DFT results

Formula	Space group	System	Method	Remark	Theoretical E_gap [eV]	experiment
monoclinic HfO2	P21/c	at 4 GPa	AM05	-	4.14	HfO2 (monoclinic, P21/c) at ambient pressure: band gap 5.8 eV
wurtzite MgO	-	-	HSE06	-	5.17	MgO (rock salt, Fm-3m): band gap 7.83 eV
Li6 Lu1 P4 Y1	C2/m	in the Li6YLuAs4 lattice	HISS	-	1.26	-
In1 N4 Sc3	Cmmm	(001) biaxial strain, ε_∥ = +4.5%, ε_⊥ = 0	HSE06	-	1.73	-
F6 Na1 Nb1	Fm-3m	in the InNbF6 lattice	HSE06	-	7.75	-
As2 Ba1 Ge1 O8	C2/m	(001) in-plane biaxial strain of +1%	HSE06	-	5.00	-
Mg1 Sc1 Zr2	P4mm	-	HSE06	-	0.00	-
Al2 O3	R3m	(10-10) in-plane biaxial strain of +1.2%	LDA	-	4.14	unstrained Al2 O3 (phase not stated): band gap 8.8 eV (direct)
Ga2 In1	C2/m	-	HISS	-	0.00	-
BaZn2Sn	R-3m	-	WC	-	0.00	-
Ge5 S4 Se1	R-3m	-	HISS+SOC	-	0.31	-
Al1 Mg3 Pd4	I4/mmm	-	r2SCAN+SOC	-	0.00	-
Hf1 S2 Se2 Sn1	Pm	-	HSE06	-	0.35	-
Br3 Sb1	P-1	at a pressure of 3 GPa	evGW0@r2SCAN	-	3.04	-
O4 Sn3	P21/c	-	RS-DDH	-	2.79	O4 Sn3 (P21/c): band gap 2.46 eV (powder, nanostructure, UV-vis diffuse reflectance)
In3NSb2	I-4m2	-	vdW-DF-cx	-	0.00	-
BaCa8As5P	P1	-	HSE06	-	2.00	-
Ru1 Ti3	Immm	(001) biaxial strain, ε_∥ = +2%, ε_⊥ = 0	HSE06	-	0.00	-
Ge3 Pb1 Sn2 Te6	P1	-	HSEsol	-	0.61	-
Ga2 In2 S5 Te1	Cm	-	HSE06+D3(BJ)	-	1.84	-
Cl6 K2 Rb1 Sc1	R-3	-	WC	-	4.17	-
Pd1 Ti1	P4/nmm	-	PBEsol	-	0.00	-
As4 Cd2 Si1 Sn1	I-42m	+2.4% [100] uniaxial strain	r2SCAN+SOC	-	0.00	-
SnSi2Ge2O9	C2	-	HISS	-	5.09	-
Mn2 Mo1 Pt1	P4/mmm	-	optB88-vdW	doubtful	0.00	-
Cd2 O6 Sb1 Y1	R3	-	HSE06	-	3.51	-
Co1 P1 Se1	P213	-	vdW-DF2	-	0.72	-
ScY2AlN4	P2/m	-	MS2	-	0.55	-
Ge3 Si2 Sn1	P3m1	(0001) biaxial strain, ε_∥ = -1.5%, ε_⊥ = 0	PBEsol	-	0.00	-
B1 Ga1 P2	P-4m2	-1% [001] uniaxial strain	r2SCAN	-	0.77	-
Zr2As	I4/mmm	+2% uniaxial strain along [001], other dimensions held	HSE06	-	0.00	-
CaSnO2S	P4mm	-	DD-RSH-CAM	-	2.33	-